Calculated properties

With DFT (r2SCAN), we obtain for RuRhAl2 (space group P4/mmm) (1 + 1 superlattice) a bulk modulus of 218 GPa.
With DFT-PBE, we obtain for Sn3Si5 (space group P-43m) a bulk modulus of 63 GPa.
With DFT-PBEsol, we obtain for Si2P2O (space group Cmc21, #36) a bulk modulus of 35 GPa.
Calculations on MoPt2 (space group Immm, #71) with DFT-PBEsol yield a bulk modulus of 308 GPa.
Calculations on CsInSe2 (space group I4/mcm) with DFT-PBEsol yield a bulk modulus of 21 GPa.
Calculations on ZrOs2 (space group P63/mmc) with PET-OMAD-S (machine-learned potential) yield a bulk modulus of 263 GPa.
Calculations on VWSi4 (space group P4/mmm, #123) with DFT-PBEsol yield a bulk modulus of 209 GPa.
Calculations on HfTi2C3 (space group P-3m1) with DFT-PBEsol yield a bulk modulus of 258 GPa.
Measurements on SrSe (Fm-3m) find a bulk modulus of 45.2 GPa (powder). Calculations on rock-salt SrSe (space group Fm-3m) with DFT (LDA) yield a bulk modulus of 50 GPa.
Calculations on VWCN (space group P3m1, #156) with MACE-MPA-0 (machine-learned potential) yield a bulk modulus of 343 GPa.
With PET-OMAD-S (machine-learned potential), we obtain for VW (space group Pm-3m) a bulk modulus of 235 GPa.
Calculations on Al4AsBi3 (space group P-4m2, #115) with PET-MAD-S 1.6 (machine-learned potential) yield a bulk modulus of 49 GPa.